Simulation summary

Crystal	Symmetry	Case	Method	Remark	Result	observed
Mn₂Ti₃O₈(100) surface	C2/m	-	r2SCAN+U+rVV10	about 1.2 eV more on a face of like energy	semi-local DFT electron affinity (EA) 2.81 eV; ionization energy (IE) calculated with a semilocal XC functional 4.98 eV	-
PrPt3Cu2	P6/mmm	(20-21) surface	DFT-r2SCAN	-	surface energy per unit area 1.58 J m-2	-
HfVAs(110) surface	I4/mmm	-	DFT-r2SCAN	-	surface energy per unit area 1.63 J m-2	-
SrZrP₂	R-3m	-	r2SCAN+rVV10	-	K_0 83 GPa	-
LuAuO₂	R-3m	-	DFT-r2SCAN	-	rigidity modulus 32 GPa; modulus of elasticity 89 GPa	-
Hg₂CdTe₃	Cc	-	DFT-r2SCAN	-	magnetic moment per atom 0.00 μ_B/atom	-
ordered Cd₀.₅Zn₀.₅Te	I-42d	neutral vacant Cd site (VCd), Cd-rich limit	r2SCAN+rVV10	-	defect formation energy 2.66 eV	-
Li2CdSiTe4	I-42m	(001) surface	r2SCAN+rVV10	about 1.0 eV more on a face of like energy	semi-local DFT electron affinity (EA) 2.90 eV; ionization energy (IE) calculated with a semilocal XC functional 4.57 eV	-
ferrous pyrophosphate	P-1	-	DFT-HSE06	-	enthalpy of formation -2.15 eV per atom	-
lutetium molybdate	Pbcn	-	DFT-r2SCAN	-	separation between the self-trapped electron level and the bottom of the conduction band 1.82 eV; self-trapping energy of the electron polaron 0.71 eV	-
ordered Zr₄.₅Ti₀.₅In	P4/mmm	-	DFT-r2SCAN	-	rigidity modulus 49 GPa; modulus of elasticity 125 GPa	-
Mg2MnWO6	R3	-	r2SCAN+U+rVV10	-	enthalpy of formation -2.56 eV per atom	-
ordered Sn₀.₅Ge₀.₅Se	Pmc2₁	-	optB86b-vdW	-	atomic volume 25.1 Å³/atom	-
Al₂Ti₇O₁₅	C2/m	-	DFT-r2SCAN	-	atomic volume 10.4 Å³/atom	volume = 10.13 Å³/atom (diffraction)
ordered In₀.₇₅Al₀.₂₅N	Cm	Be interstitial defect (Beᵢ)	DFT-r2SCAN	may include the filling of a band	Be binding energy (one added atom) -1.33 eV	-
Ca2Ir3O8	C2/m	-	DFT-HSE06	-	calculated minimum direct band gap 1.51 eV	-
brownmillerite-type Ca₂MnAlO₅	-	-	DFT-r2SCAN	-	largest atomic magnetic moment 3.29 μB; volume magnetization μ_0M 0.44 T; abs((N_↑ − N_↓)/(N_↑ + N_↓)) at E_F 100 %; lowest energy among non-FM spin configurations, referenced to FM 5 meV per magnetic atom	-
Sc₂Fe₃Al(21-30) surface	P6₃/mmc	-	DFT-r2SCAN	-	workfunction 3.65 eV	-
Tm₂TiO₅	Pnma	Co interstitial defect (Coᵢ)	the study of a defect in HSE06 (in r2SCAN's lattice)	4f levels left out	donor level below the CBM (HSE06) 0.88 eV; defect acceptor ionization energy E_A − E_V calculated with HSE06 5.02 eV; depth of the deepest CTL from the closest band edge (HSE06 hybrid functional) 2.50 eV	-
SbSiTe₃	R-3	-	an optimally tuned hybrid with spin-orbit coupling	-	calculated band gap 0.60 eV	band gap = 0.6 eV (powder, optical absorption edge)
L12 ZrPt3	Pm-3m	(211) surface	DFT-r2SCAN	-	workfunction 4.74 eV	-
Hg₄BeSe₅(100) surface	I-4	-	HSE06, as a correction to r2SCAN+rVV10	-	ionization energy (HSE06) 5.58 eV; EA (HSE06) 4.96 eV	-
MnVO4	Cmcm	-	r2SCAN+U	-	K_0 104 GPa	-
normal spinel magnesium orthotitanate	Fd-3m	neutral vacant O site (VO)	DFT-r2SCAN	-	vacancy-induced change in total magnetic moment 0.00 μB	-